BiAsCr2O6 [R3] was studied in PBE, where its maximum atom-resolved spin moment equals 2.402 μB and its hole eff. mass (directional harmonic avg.) equals 1.045 m0.
Within vdW-DF, Ge3C [P-4m2] is found to have a formation energy of 0.57 eV/atom.
Sn2GePb [P3m1] was studied in PBEsol, where its density equals 6.519 g cm⁻³, its avg. NN distance rNN equals 2.724 angstrom, its a-axis lattice constant equals 4.508 angstrom, its c-axis lattice parameter equals 14.97 angstrom and its Pb-site bond length averaged over the 4 nearest neighbours equals 2.856 angstrom.
tetragonal BaO2 [I4/mmm] (+1.5% uniaxial strain along [110]) was studied in PBE, where its hole eff. mass (directional harmonic avg.) equals 2.810 m0, its strain energy Es equals 1.213 meV/atom and its stress along the uniaxial loading direction (positive for tension) equals 1.484 GPa.
A two-dimensional (2D) nanosheet of Ti2Sn2S7Se (+0.8% uniaxial strain along a shortest lattice vector) was studied in PBEsol, where its work function Φ equals 6.09 eV.
Within rigid-ion Morse (force field), strontium zirconium tin oxide (Sr3ZrSn2O9) [P4/mmm] is found to have a volume per atom of 13.8 A^3/atom.
cadmium zinc sulfide (CdZnS2) [R3m] was studied in PBE (remark: doubtful: the differences between the cells may be largely numerical noise or rounding), where its electron band mass equals 0.14 m0.
Cs2ClBr [P4mm] (-1.5% biaxial strain in the (001) plane) was studied in PBE0@PBE, where its computed smallest direct gap equals 6.389 eV.
intermetallic Co2NiCu3 [P-3m1] was studied in PBE, where its volume per atom equals 11.4 A^3/atom.
Within r2SCAN, CuPt-type Ga2AsSb (-0.75% biaxial strain in the (0001) plane) is found to have a mean density of states in a window of roughly ±0.2 eV centred on EF of 0.010 states/eV per atom, a strain energy Es of 1.390 meV/atom and an average in-plane stress (σxx + σyy)/2 (tensile > 0) of -1.092 GPa.
ScGe2InTe5 [P3m1] was studied in PBE (remark: doubtful), where its mean density of states in a window of roughly ±0.2 eV centred on EF equals 0.125 states/eV per atom.
Within SCAN, Mg2PBr [P3m1] is found to have a volume per atom of 22.8 A^3/atom.
Within PBE, CdGeN2 [P3m1] (at 3 GPa) is found to have an a-axis lattice constant of 3.299 angstrom, a c-axis lattice parameter of 5.812 angstrom, a density of 6.457 g cm⁻³ and an avg. NN distance rNN of 1.934 angstrom.
Within PET-OMat-S+D3(BJ) (machine-learned potential), tin oxide (SnO2) [P42/nmc] is found to have a volume per atom of 11.7 A^3/atom. As measured, SnO2 (P42/mnm) has a volume of 11.91 Å³/atom (diffraction).
cadmium zinc arsenide (CdZnAs4) [F222] was studied in r2SCAN, where its compression modulus equals 49 GPa.
Within vdW-DF-cx, potassium palladium carbide (K2PdC2) [P-3m1] (-1.2% uniaxial strain along [0001]) is found to have a volume per atom of 23.7 A^3/atom.
Within PBEsol, α-WSi2 (+2% uniaxial strain along [001]) (remark: without LO-TO splitting) is found to have a top zone-centre optical mode of 418 1/cm. Experiment gives WSi2 (I4/mmm) a highest zone-centre phonon of 450 cm⁻¹ (film, Raman scattering).
Within PET-MAD-S 1.6 (machine-learned potential), intermetallic Co2GaAl [P4/mmm] is found to have a lowest q = 0 optical phonon frequency ν_opt (minus sign if imaginary) of 196.8 1/cm.
Within PBE, CuAlCr4S8 [F-43m] (at 6 GPa) is found to have a net spin moment of 0.85 μB/atom.
lanthanum aluminum oxide (LaAlO3) [C2/m] was studied in PBE, where its volume per atom equals 13.8 A^3/atom. Experimentally, LaAlO3 (Pm-3m) has a volume of 11.11 Å³/atom (diffraction).
GeSi7C8 [P3m1] was studied in HSE06@PBE, where its computed smallest direct gap equals 4.316 eV.
Within PBE, TiGe2 [P6/mmm] is found to have an average Fermi velocity of 5.352 10⁵ m/s and a relative total energy (Immm phase taken as zero) of 187.6 meV/atom.
Within MACE-MPA-0 (machine-learned potential), wurtzite AlSb is found to have a volume per atom of 29.9 A^3/atom. Measurements on AlSb (F-43m) find a volume of 28.86 Å³/atom (diffraction).
Within PBEsol, intermetallic Co7PtPd6 [P4/mmm] (at 8 GPa) is found to have a mean density of states in a window of roughly ±0.4 eV centred on EF of 1.185 states/eV per atom, a spin polarization near EF of -68.95 % and a maximum atom-resolved spin moment of 1.835 μB.
Ru2BSb [P21] was studied in RPBE, where its formation energy equals 0.22 eV/atom.
InGaAsSb [Pmm2] (+0.8% biaxial strain in the (100) plane) was studied in PBE, where its strain energy Es equals 1.277 meV/atom and its average in-plane stress (σxx + σyy)/2 (tensile > 0) equals 0.774 GPa.
Within PBE, zirconium titanium silicide (ZrTiSi2) [Pmn21] is found to have a volume per atom of 16.4 A^3/atom.
Within optB86b-vdW, TaSTe [P-6m2] is found to have a volume per atom of 22.5 A^3/atom.
zirconium molybdenum carbide (ZrMoC2) [R-3m] (at 9 GPa) was studied in CHGNet 0.3.0 (machine-learned potential), where its volume per atom equals 11.3 A^3/atom.
intermetallic LiAg3 [P63/mmc] was studied in r2SCAN, where its formation energy equals -0.12 eV/atom.
NiAl5 [C2/m] was studied in PBEsol (remark: doubtful: it includes the strain energy of another functional's geometry), where its formation energy equals -0.15 eV/atom.
BaSnN2C2S2Cl2 [Pm] (-1.6% biaxial strain in the (001) plane) was studied in HSE06@PBE (remark: doubtful: the step to a band edge, which was taken from another method's bands, may not hold here), where its computed band gap equals 3.34 eV.